MgCu2-type GdCo2: theory against experiment

Density
- lab: 9.7 g/cm³ (Laves phase)
- lab: 9.6 g/cm³
- calculated, DFT (r2SCAN): 9.74 g/cm³

Net moment
- lab: 1.65 μB (saturation moment per atom, Laves phase, crystalline, extrapolated to 0 K)
- lab: 1.6 μB (saturation moment per atom, MgCu2 type)
- lab: 1.63 μB (saturation moment per atom, C15 cubic Laves)
- lab: 1.653 μB (saturation moment per atom, saturation magnetization)
- calculated, DFT (r2SCAN): 1.703 μB/atom